Simulation summary

DFT-LDA run on tin disulfide (SnS2) (R-3m, rhombohedral), under 2 GPa finished: calculated Eg (direct) = 1.185 eV; vs experimental value: SnS2 (CdI2 type, P-3m1) at ambient pressure: smallest direct gap = 2.88 eV (single crystal, forbidden direct transitions, optical absorption)
MS-B86bl run on tellurium (Te) (P3121, trigonal), shear strain of +3.6% between the [11-20] and [1-100] directions (remark: doubtful: the gap is so narrow that the bands may be crossed or inverted) finished: calculated Eg (direct) = 0.139 eV; vs experimental value: unstrained Te (P3121): band gap = 0.33 eV
MN12-SX run on potassium thioarsenate (K3AsS4) (I-43m, cubic), with the lattice vectors of Rb3AsS4 finished: calculated Eg (direct) = 3.397 eV, harmonic mean of the directional hole effective masses = 1.762 m0
DD-r2SCANH run on LuGaCl6 (C2), on the lattice of InGaCl6 finished: calculated Eg (direct) = 6.728 eV, median energy of optical excitations = 12.23 eV
r2SCAN meta-GGA run on CdMg4O6Zn (C2, monoclinic), uniaxially strained by +2% along [010] finished: calculated Eg (direct) = 2.988 eV
DD-r2SCANH run on Pb2H2Cl4 (P21/c) finished: calculated Eg (direct) = 2.607 eV
evGW@r2SCAN run on calcium orthovanadate (Ca3V2O8) (C2/m, monoclinic), uniaxial strain ∥ [010]: -2.25%, transverse dimensions constant finished: calculated Eg (direct) = 7.209 eV; vs experimental value: unstrained Ca3V2O8 (R3c): band gap = 3.55 eV (powder, UV-vis diffuse reflectance)
HSE06 hybrid DFT run on BeCN2 (I-42d) finished: calculated Eg (direct) = 5.919 eV
N12 run on AlLu2O6Sc (C2/m, monoclinic), uniaxial strain ∥ [010]: +3%, transverse dimensions constant finished: calculated Eg (direct) = 3.866 eV
r2SCAN meta-GGA run on GaLiSe4Zn2 (Amm2, orthorhombic) finished: calculated Eg (direct) = 0.609 eV
WC run on MgCd3Hf4N8 (C2) finished: calculated Eg (direct) = 1.998 eV
HSE06 hybrid DFT run on bismuth tungstate (Bi2WO6) (Aea2, orthorhombic), (001)-plane biaxial strain: -3% finished: calculated Eg (direct) = 3.329 eV, strain energy per atom = 15.36 meV per atom, direction-averaged in-plane stress σip (positive for tension) = -6.066 GPa